Computed values

formula & symmetry & system & functional & remark & result & measured \\
\hline
C2H8ClNOSn & No. 2 & - & r²SCAN+rVV10 & - & energy of formation -0.22 eV/atom & - \\
Pd2Cr & No. 11 & biaxial ε∥ = +2.4%, (001) plane & r2SCAN & - & net moment 0.00 μB/atom & - \\
magnesium dicarbide (MgC2) & No. 136 & ε_biax = +1.5% in the (110) plane, all other strains zero & vdW-DF-C09 & - & hole mass (harmonic mean over directions) 1.450 m_e & - \\
Sn3Pb4S7 & No. 44 & -4.5% strain along [100], no Poisson relaxation & HSE06 & - & energy relative to the unstrained cell 15.67 meV/atom; uniaxial stress, positive in tension -4.518 GPa & - \\
NiNb & No. 123 & - & r2SCAN & - & energy of formation -0.13 eV/atom & Nb6.5Ni6.5 (alloy, R-3m): formation enthalpy -293.8 kJ/mol (calorimetry) \\
ScCuS2 & No. 122 & - & BEEF-vdW & - & volume 21.7 Å³/atom & ScCuS2 (P3m1): volume 18.40 Å³/atom (diffraction) \\
C15b Ni4LaMg & - & ε_biax = +3% in the (001) plane, all other strains zero & r2SCAN & - & mean distance to the nearest neighbour 2.643 Å; shortest distance from Mg to its first shell of neighbours 2.936 Å; longest distance from Mg to its first shell of neighbours 3.124 Å & - \\
InSbTe2 & Imma & - & r2SCAN & doubtful: the average over energy may be far from the value at the Fermi level itself, and can even change the other way & density of states within about 0.4 eV of the Fermi level 0.358 states/eV per atom & - \\
PbGe9 & No. 119 & biaxial ε∥ = +0.5%, (100) plane & MACE-MPA-0 (machine-learned potential) & - & energy relative to the unstrained cell 0.462 meV/atom; mean in-plane stress, positive in tension 0.589 GPa & - \\
C8H6Te2 & P21/c & - & HSE06+D3 & - & mean electron mass 2.16 m_e & - \\
Ni4Co5Al & No. 156 & - & r2SCAN & - & density of states within about 0.2 eV of the Fermi level 0.750 states/eV per atom; spin polarisation near the Fermi level -59.74 %; largest spin moment on one atom 1.895 μB & - \\
YTeCl & - & atomically thin sheet & LDA & - & mean in-plane Young's modulus of the sheet 36.27 N/m & - \\
TiTa2SiC4 & No. 156 & - & r2SCAN & - & density of states within about 0.2 eV of the Fermi level 0.456 states/eV per atom; shear modulus (Hill average) 69.72 GPa; Young's modulus (Hill average) 187.6 GPa; elastic constant C11 319.3 GPa; elastic constant C12 129.8 GPa; elastic constant C13 164.9 GPa & - \\
Ga4AlAs3Sb2 & Imm2 & at 2 GPa & LAK & - & computed band gap 1.07 eV & - \\
Al3CuNiPdZr3 & No. 174 & biaxial ε∥ = -0.75%, (11-20) plane & r²SCAN+rVV10 & - & computed band gap 0.00 eV & - \\
ordered Sn0.5Ge0.5S2 & No. 112 & - & r2SCAN & - & bulk modulus 29 GPa & - \\
CdCu2SiSSe3 & No. 8 & - & LDA & doubtful: it includes the strain energy of another functional's geometry & energy of formation -0.41 eV/atom & - \\
CsRbPtCl4Br2 & I-4m2 & - & r2SCAN & without LO-TO splitting & top optical phonon 324 cm-1 & - \\
Pd3ZrSr2Sb4 & No. 115 & - & optPBE-vdW & - & lowest optical phonon at the zone centre (negative if imaginary) 23.63 cm⁻¹ & - \\
MnFe14Si & Cmmm & +1.5% uniaxial strain along [100] & PET-OMat-S (machine-learned potential) & - & energy relative to the unstrained cell 1.085 meV/atom; uniaxial stress, positive in tension 2.016 GPa & - \\
CoPb2PO6 & No. 225 & - & r2SCAN & doubtful: the run may have ended in a false, metastable or unconverged electronic or spin state & lowest optical phonon at the zone centre (negative if imaginary) -792.6 cm⁻¹ & - \\
C18H16O2 & No. 14 & - & r²SCAN+D3(BJ) & - & computed smallest direct gap 2.955 eV & - \\
CrV3P4 & Pm & - & r2SCAN & - & lattice constant a 5.436 Å; lattice constant b 3.155 Å; lattice constant c 6.061 Å; density 5.252 g/cm³; mean distance to the nearest neighbour 2.320 Å; β of the conventional cell 90.27 ° & - \\
Ga5Cu2Ti & No. 139 & biaxial ε∥ = +0.5%, (001) plane & PBEsol & - & computed band gap 0.00 eV & - \\